Q: What does LDA give for ordered Sc₂Se₁.₅Te₁.₅ (Cm) (remark: doubtful: it includes the strain energy of another functional's geometry)?
A: The ΔEf is -1.33 eV/atom.

Task: estimate the r²SCAN result for SiGe (Pm) (remark: doubtful: it includes the strain energy of another functional's geometry).
Answer: ΔEf 0.02 eV/atom

Task: estimate the PBE+U result for CsKNi₂F₆ (P4/mmm).
Answer: ΔEf -2.62 eV/atom

Task: estimate the GGA-PBEsol result for HfWN₂ (P6̄).
Answer: ΔEf -1.21 eV/atom

Task: estimate the revPBE result for Sc₂In₂AlN₅ (I4mm) (remark: doubtful: it includes the strain energy of another functional's geometry).
Answer: ΔEf -0.63 eV/atom

Q: What does GGA-PBE give for Fe₂Ga (Cmmm) (remark: doubtful: it includes the strain energy of another functional's geometry)?
A: The ΔEf is 0.05 eV/atom.

Task: estimate the AM05 result for InTaO₂S₂ (Cmmm) (remark: doubtful: it includes the strain energy of another functional's geometry).
Answer: ΔEf -1.33 eV/atom

In the lab, LiCO2 (P21/c) shows a formation enthalpy of -1375 kJ/mol for Li2C2O4 (powder, 298.15 K, solution calorimetry).
Q: What does LAK give for LiCO2 (P21/c) (remark: doubtful: it includes the strain energy of another functional's geometry)?
A: The ΔEf is -1.80 eV/atom.

Task: estimate the PET-OMat-S (machine-learned potential) result for ordered GaP₀.₅As₀.₅ (Pmn2₁).
Answer: ΔEf -0.37 eV/atom

Q: What does GGA-PBE give for SmZnSi (P4/nmm)?
A: The ΔEf is -0.49 eV/atom.

Task: estimate the SevenNet-0 (machine-learned potential) result for Ta₆PtPd (P4/mmm).
Answer: ΔEf -0.20 eV/atom

Q: What does LDA give for ordered Ge₀.₅Sn₀.₅O (P4mm)?
A: The ΔEf is -1.40 eV/atom.

Task: estimate the revPBE result for NiAuIn (P3m1).
Answer: ΔEf -0.02 eV/atom

Task: estimate the GGA-PBEsol result for ordered Sn₀.₂₅Si₀.₂₅Ge₀.₅ (R3m).
Answer: ΔEf 0.08 eV/atom

Task: estimate the PBE+D3(BJ) result for GaB3N3As (Pmm2).
Answer: ΔEf -0.16 eV/atom

Q: What does rev-vdW-DF2 give for Al₂NP (P6̄m2)?
A: The ΔEf is 0.06 eV/atom.

Task: estimate the GGA-PBEsol result for ordered PbS₀.₅Se₀.₅ (P4/mmm).
Answer: ΔEf -0.54 eV/atom

Q: What does PBE+D3 give for Ag₃Br₂I (I4/mmm) (remark: doubtful: it includes the strain energy of another functional's geometry)?
A: The ΔEf is -0.43 eV/atom.

Task: estimate the SevenNet-l3i5 (machine-learned potential) result for SrCaPb₂S₆ (I4̄2m).
Answer: ΔEf -0.82 eV/atom

Task: estimate the MACE-MPA-0 (machine-learned potential) result for Ga₄Al₃As₆Sb (I4̄m2).
Answer: ΔEf -0.35 eV/atom

Task: estimate the LAK result for RuNiGeSi (P4mm).
Answer: ΔEf -0.17 eV/atom

Task: estimate the LDA result for Ti₃PtSi₄ (Pm) (remark: doubtful: it includes the strain energy of another functional's geometry).
Answer: ΔEf -0.65 eV/atom

Q: What does GGA-PBEsol give for Zn₂MnGe₂ (Imm2)?
A: The ΔEf is 0.20 eV/atom.

Q: What does r²SCAN give for Ta₂NbVO₁₀ (Pmm2)?
A: The ΔEf is -2.78 eV/atom.